[G₀W₀@r2SCAN, with spin-orbit coupling where it matters, at 300 K] In₂SrAsP (P2₁/m): p-type DOS effective mass m_d* at the G₀W₀ level = 0.86 m_e
[r2SCAN+rVV10] MnKHTe (P3m1): ΔH_f = -0.6 eV/atom
[Boltzmann equation in r2SCAN] half-Heusler NiYSb, temperature: 300: r2SCAN direction-averaged lattice thermal conductivity κ_L at 300 K = 9.1 W m-1 K-1, worst-direction phonon thermal conductivity k_ph at 300 K (Boltzmann transport, r2SCAN) = 9.09 W m-1 K-1, anisotropy factor κ_lat(max)/κ_lat(min) at T = 300 K from the BTE with the r2SCAN meta-GGA = 1.00, ⟨Γ/ω⟩ (phonon BTE, r2SCAN, 300 K) = 0.79 %, fractional contribution of intermode tunnelling to κ_ph at T = 300 K from the phonon Boltzmann equation in r2SCAN = 1.01 % [experiment: thermal conductivity = 2.3 W/(m K) (300 K, lattice part)]
[r2SCAN+rVV10] CsInO2 (I-42d): magnetization M = 0.0 μB/atom